Formula & Space group & Case & Functional & Result & experiment \\
\hline
KCa2InBr6 & R3 & - & r2SCAN & lattice parameter a 7.877 Å; lattice parameter c 19.52 Å; density ρ 3.389 g/cm^3; average nearest-neighbor distance 2.962 Å & - \\
Li2Te & P4/nmm, no. 129 & - & HSE06 & lattice parameter a 4.269 Å; lattice parameter c 6.972 Å; density ρ 3.699 g/cm^3; average nearest-neighbor distance 2.756 Å & Li2Te (fluorite, Fm-3m): density = 3.39 g/cm³ (X-ray) \\
Sc4TiO8 & C2/m, no. 12 & - & r2SCAN & lattice parameter a 11.96 Å; unit-cell edge length b 3.108 Å; lattice parameter c 10.13 Å; density ρ 3.735 g/cm^3; average nearest-neighbor distance 1.996 Å; β (conventional cell) 122.9 degrees & - \\
titanite-type CaGe2O5 & C2/c, no. 15 & -3% uniaxial strain along [010] & r2SCAN & lattice parameter a 6.623 Å; unit-cell edge length b 8.524 Å; lattice parameter c 6.953 Å; density ρ 4.891 g/cm^3; average nearest-neighbor distance 1.829 Å; shortest Ge–neighbor distance in the first coordination shell 1.745 Å & unstrained CaGe2O5 (phase not stated): density = 4.86 g/cm³ \\
V8Rh & I4/mmm, no. 139 & - & r2SCAN & lattice parameter a 8.918 Å; lattice parameter c 2.988 Å; density ρ 7.134 g/cm^3; average nearest-neighbor distance 2.557 Å; shortest Rh–neighbor distance in the first coordination shell 2.605 Å; d_max from Rh to its first coordination shell 2.605 Å & - \\
Li2BaTiO4 & I-42m & - & r2SCAN & lattice parameter a 5.440 Å; lattice parameter c 7.185 Å; density ρ 4.110 g/cm^3; average nearest-neighbor distance 1.994 Å & - \\
InGaS3 & Cmc21, no. 36 & -1% uniaxial strain along [100] & r2SCAN+D3(BJ) & lattice parameter a 3.725 Å; unit-cell edge length b 19.32 Å; lattice parameter c 6.166 Å; density ρ 4.203 g/cm^3; average nearest-neighbor distance 2.325 Å; shortest S–neighbor distance in the first coordination shell 2.230 Å & InGaS3 (Cmc21): a = 3.811, b = 19.06, c = 6.194 Å (on the paper's own axes) \\
CuInGe2O6 & R3, no. 146 & - & r2SCAN & lattice parameter a 5.149 Å; lattice parameter c 13.17 Å; density ρ 6.912 g/cm^3; average nearest-neighbor distance 1.922 Å & - \\
Ru2Ni & P-3m1 & +2.4% biaxial strain in the (0001) plane & r2SCAN & lattice parameter a 2.706 Å; lattice parameter c 6.242 Å; density ρ 10.95 g/cm^3; average nearest-neighbor distance 2.599 Å; shortest Ru–neighbor distance in the first coordination shell 2.597 Å; d_max from Ru to its first coordination shell 2.706 Å & - \\
YLu2F3Br6 & C2/m & - & r2SCAN+D3(BJ) & lattice parameter a 5.857 Å; unit-cell edge length b 12.95 Å; lattice parameter c 9.101 Å; density ρ 4.869 g/cm^3; average nearest-neighbor distance 2.436 Å; β (conventional cell) 105.5 degrees & - \\
HfZrSnSe6 & P312, no. 149 & -1% biaxial strain in the (0001) plane & r2SCAN+D3(BJ) & lattice parameter a 6.510 Å; lattice parameter c 6.292 Å; density ρ 6.200 g/cm^3; average nearest-neighbor distance 2.675 Å; shortest Zr–neighbor distance in the first coordination shell 2.692 Å; d_max from Zr to its first coordination shell 2.692 Å & - \\
Ru2PtGa4 & I4/mmm, no. 139 & - & r2SCAN & lattice parameter a 5.943 Å; lattice parameter c 6.029 Å; density ρ 10.55 g/cm^3; average nearest-neighbor distance 2.586 Å & - \\
BiGaO3 & Cm, no. 8 & at 6 GPa & r2SCAN & lattice parameter a 5.185 Å; unit-cell edge length b 5.174 Å; lattice parameter c 4.569 Å; density ρ 8.855 g/cm^3; average nearest-neighbor distance 1.942 Å; shortest O–neighbor distance in the first coordination shell 1.815 Å & - \\
Ta2Se & P4/nmm, no. 129 & +3% biaxial strain in the (001) plane & r2SCAN+D3(BJ) & lattice parameter a 3.464 Å; lattice parameter c 9.724 Å; density ρ 12.54 g/cm^3; average nearest-neighbor distance 2.731 Å; shortest Se–neighbor distance in the first coordination shell 2.712 Å; d_max from Se to its first coordination shell 2.771 Å & unstrained Ta2Se (P4/nmm): a = 3.375, c = 9.832 Å (diffraction) \\
V3Cu & Cmmm, no. 65 & - & r2SCAN & lattice parameter a 3.083 Å; unit-cell edge length b 3.900 Å; lattice parameter c 8.490 Å; density ρ 7.039 g/cm^3; average nearest-neighbor distance 2.486 Å; shortest V–neighbor distance in the first coordination shell 2.486 Å & - \\
In3NAsSb & P3m1, no. 156 & -1% uniaxial strain along [1-100] & r2SCAN & lattice parameter a 4.104 Å; lattice parameter c 10.51 Å; density ρ 5.970 g/cm^3; average nearest-neighbor distance 2.441 Å; shortest In–neighbor distance in the first coordination shell 2.162 Å; d_max from In to its first coordination shell 2.744 Å & - \\
AlB2-type CaSi2 & - & at 10 GPa & r2SCAN & lattice parameter a 3.941 Å; lattice parameter c 3.994 Å; density ρ 2.976 g/cm^3; average nearest-neighbor distance 2.526 Å; shortest Si–neighbor distance in the first coordination shell 2.275 Å; d_max from Si to its first coordination shell 2.275 Å & CaSi2 (C12, R-3m) at ambient pressure: density = 2.5 g/cm³ \\
TiAu2Sn & P4/mmm, no. 123 & - & r2SCAN & lattice parameter a 4.149 Å; lattice parameter c 4.240 Å; density ρ 12.76 g/cm^3; average nearest-neighbor distance 2.933 Å & - \\
ordered Ga0.75Al0.25P0.25As0.75 & Pmm2, no. 25 & -1.5% biaxial strain in the (001) plane & r2SCAN & lattice parameter a 3.914 Å; unit-cell edge length b 3.915 Å; lattice parameter c 11.37 Å; density ρ 4.689 g/cm^3; average nearest-neighbor distance 2.412 Å; shortest Ga–neighbor distance in the first coordination shell 2.380 Å & - \\
Cu2NiCo & P4/mmm, no. 123 & - & r2SCAN & lattice parameter a 3.467 Å; lattice parameter c 3.742 Å; density ρ 9.034 g/cm^3; average nearest-neighbor distance 2.452 Å & - \\
Sr2CdO3 & I4/mmm, no. 139 & at 16 GPa & PBEsol & lattice parameter a 3.411 Å; lattice parameter c 14.19 Å; density ρ 6.750 g/cm^3; average nearest-neighbor distance 2.301 Å; shortest Cd–neighbor distance in the first coordination shell 2.294 Å; d_max from Cd to its first coordination shell 2.412 Å & - \\
ScZrW4 & F-43m, no. 216 & - & r2SCAN & lattice parameter a 7.614 Å; density ρ 13.11 g/cm^3; average nearest-neighbor distance 2.843 Å & - \\
ordered AgInSe0.5Te1.5 & C2, no. 5 & - & HSE06 & lattice parameter a 14.06 Å; unit-cell edge length b 6.466 Å; lattice parameter c 6.420 Å; density ρ 5.766 g/cm^3; average nearest-neighbor distance 2.710 Å; β (conventional cell) 116.5 degrees & - \\
Y2O3 & Pbcn, no. 60 & at 5 GPa & r2SCAN & lattice parameter a 8.233 Å; unit-cell edge length b 5.710 Å; lattice parameter c 5.821 Å; density ρ 5.481 g/cm^3; average nearest-neighbor distance 2.216 Å; shortest Y–neighbor distance in the first coordination shell 2.213 Å & Y2O3 (cubic, Ia-3) at ambient pressure: density = 5.03 g/cm³ (X-ray density) \\